| compound | space group | case | functional | result | experiment |
|---|---|---|---|---|---|
| C14H4Te12 | P-1 | at 3 GPa | DFT (LDA) | density of electronic states g(E) within roughly 0.4 eV on either side of the Fermi level 0.117 states/eV per atom | - |
| β′-ZnAg | Pm-3m | - | DFT-PBEsol | cell parameter a 3.116 angstrom; ρ 9.511 g/cc; average nearest-neighbour interatomic distance 2.698 angstrom | a = 3.156 Å (diffraction) |
| RhTi3 | Cmcm | - | r2SCAN+SOC | density of electronic states g(E) within roughly 0.2 eV on either side of the Fermi level 0.836 states/eV per atom | - |
| RuZrN2 | C2/m | - | DFT (LDA) | calculated VBM–CBM gap 0.30 eV | - |